DFT results

Task: estimate the AM05 result for NaVPO5 (C2/c) (spins ferromagnetic).
Answer: net magnetic moment μ 0.12 μB/atom

Q: What does r²SCAN give for WSe3 (P-421m) (-1.6% biaxial strain in the (001) plane) (remark: doubtful: the gap is so narrow that the bands may be crossed or inverted)?
A: The theoretical smallest direct gap is 0.477 eV.

Q: What does PET-OMat-S (machine-learned potential) give for monoclinic CuAlW2O8 (C2/c, no. 15) (remark: without LO-TO splitting)?
A: The ω_max(Γ) is 851 cm-1.

Task: estimate the PBEsol+SOC result for cubic CdO (Fm-3m, no. 225) (in the unit cell of CaO) (remark: doubtful).
Answer: mean density of states in a window of roughly ±0.2 eV centred on E_F 0.056 states/eV per atom

Task: estimate the GGA-PBEsol result for rhombohedral IrCo3 (R-3m, no. 166).
Answer: crystal density 13.17 g cm⁻³, mean nearest-neighbor separation 2.470 Å, a 2.576 Å, c lattice constant 24.29 Å and avg. NN distance at the Ir site (12 neighbors) 2.584 Å

Task: estimate the SevenNet-0 (machine-learned potential) result for Bi2TiAlO6 (Amm2) (+1% uniaxial strain along [010]).
Answer: average volume per atom 12.4 A^3/atom

Task: estimate the MACE-MPA-0 (machine-learned potential) result for tetragonal CaFe2Se4 (I41/amd, no. 141) (remark: doubtful: it relaxed to a cell whose proportions differ from the given one's by over 8%).
Answer: lowest optical phonon frequency at Γ (imaginary shown as negative) 60.62 cm-1

Q: What does GGA-PBE give for Cu6SbSn (P4/mmm)?
A: The crystal density is 8.699 g cm⁻³, the mean nearest-neighbor separation is 2.748 Å, the a is 3.891 Å, the c lattice constant is 7.841 Å and the avg. NN distance at the Sb site (12 neighbors) is 2.768 Å.

Q: What does GGA-PBE give for TiRhAl2 (I4/mmm)?
A: The average volume per atom is 14.8 A^3/atom.

Q: What does revPBE give for tetragonal RuNiAl2 (P4/mmm, no. 123)?
A: The mean density of states in a window of roughly ±0.2 eV centred on E_F is 0.345 states/eV per atom and the mean Fermi velocity ⟨v_F⟩ is 5.341 10⁵ m/s.

Task: estimate the GGA-PBEsol result for monoclinic MoP2 (C2/m, no. 12) (-2% [010] uniaxial strain).
Answer: mean density of states in a window of roughly ±0.2 eV centred on E_F 0.208 states/eV per atom, total energy per atom referenced to zero strain 5.655 meV per atom and σ_uniaxial (tensile > 0) -6.339 GPa

Task: estimate the GGA-PBE result for orthorhombic Ti2SiGe (Pmmm, no. 47) (-0.5% (001) biaxial strain).
Answer: mean density of states in a window of roughly ±0.2 eV centred on E_F 0.614 states/eV per atom, total energy per atom referenced to zero strain 0.540 meV per atom and direction-averaged in-plane stress σ_ip (positive for tension) -1.139 GPa

Task: estimate the PBE+U result for Li3Cr2O5 (Cm).
Answer: a 9.245 Å, b-axis length 4.036 Å, c lattice constant 6.358 Å and angle between the a and c axes of the conventional cell 132.0 °

Q: What does r²SCAN give for Tl3AsSe3 (R3m)?
A: The m_e* is 0.35 m_e.

Task: estimate the DFT-LDA result for monoclinic Ga3AlN2AsP (Cm, no. 8) (remark: doubtful).
Answer: mean density of states in a window of roughly ±0.2 eV centred on E_F 0.093 states/eV per atom

Q: What does r²SCAN give for marcasite-type OsP2 (Pnnm)?
A: The bulk modulus K is 225 GPa.

Q: What does rev-vdW-DF2 give for monoclinic BaBiO3 (C2/m, no. 12) (remark: doubtful: it includes the strain energy of another functional's geometry)?
A: The formation energy per atom is -2.05 eV atom⁻¹.

Q: What does GGA-PBEsol give for monoclinic PtNi3SiGe3 (Pm, no. 6) (-0.8% (001) biaxial strain)?
A: The average volume per atom is 13.5 A^3/atom.

Task: estimate the GGA-PBEsol result for cubic WO3 (Pm-3m, no. 221).
Answer: average volume per atom 13.8 A^3/atom
As measured, WO3 (P21/c) has a volume of 13.22 Å³/atom (diffraction).

Q: What does DFT-LDA give for ilmenite-type MgGeO3?
A: The hole effective mass m_h* harmonically averaged over directions is 2.016 m_e.

Q: What does optB88-vdW give for trigonal Ti5S7Se3 (P3m1, no. 156)?
A: The theoretical band gap is 0.00 eV.

Task: estimate the r²SCAN+D4+SOC result for NaThCuS3 (Cmcm).
Answer: theoretical smallest direct gap 2.186 eV

Q: What does GGA-PBE give for hexagonal RuBC (P-6m2, no. 187) (in the unit cell of FeBC)?
A: The mean nearest-neighbor separation is 1.862 Å and the avg. NN distance at the Ru site (18 neighbors) is 2.530 Å.

Task: estimate the GGA-PBEsol result for cubic Ba2ZrTiO6 (Fm-3m, no. 225).
Answer: average volume per atom 13.6 A^3/atom

Task: estimate the PET-OMat-S (machine-learned potential) result for rhombohedral InGaPAs (R3m, no. 160) (+0.75% [0001] uniaxial strain) (remark: without LO-TO splitting).
Answer: ω_max(Γ) 301 cm-1

Q: What does r²SCAN give for TiTaSnS6 (P3m1) (at 4 GPa)?
A: The mean density of states in a window of roughly ±0.2 eV centred on E_F is 0.244 states/eV per atom.

Task: estimate the revTPSS result for an isolated sheet of MnBi2S4 (biaxial in-plane strain ε = +1%).
Answer: E_vac − E_CBM 4.75 eV

Q: What does GGA-PBE give for Sn2GeSi (Pmm2)?
A: The average volume per atom is 28.8 A^3/atom.

Q: What does GGA-PBEsol give for trigonal MgCdNF (P3m1, no. 156) (pressurized to 6 GPa)?
A: The a is 3.438 Å, the c lattice constant is 5.595 Å, the crystal density is 4.921 g cm⁻³, the mean nearest-neighbor separation is 2.007 Å, the shortest N–neighbor distance in the first coordination shell is 2.020 Å and the longest N–X distance (X = first-shell neighbor) is 2.044 Å.

Q: What does SevenNet-0 (machine-learned potential) give for tetragonal EuMnCoAs2 (I-4m2, no. 119) (-2.4% [110] uniaxial strain)?
A: The total energy per atom referenced to zero strain is 2.187 meV per atom and the σ_uniaxial (tensile > 0) is -1.627 GPa.

Q: What does rSCAN give for trigonal W3VSe4Te4 (P3m1, no. 156) (remark: doubtful: it includes the strain energy of another functional's geometry)?
A: The formation energy per atom is -0.40 eV atom⁻¹.

Q: What does DFT-LDA give for orthorhombic Hf2Ni2GeSi (Pmn21, no. 31)?
A: The crystal density is 11.19 g cm⁻³, the mean nearest-neighbor separation is 2.445 Å, the a is 3.761 Å, the b-axis length is 6.363 Å, the c lattice constant is 7.131 Å and the average distance from the Hf site to its first coordination shell is 2.877 Å.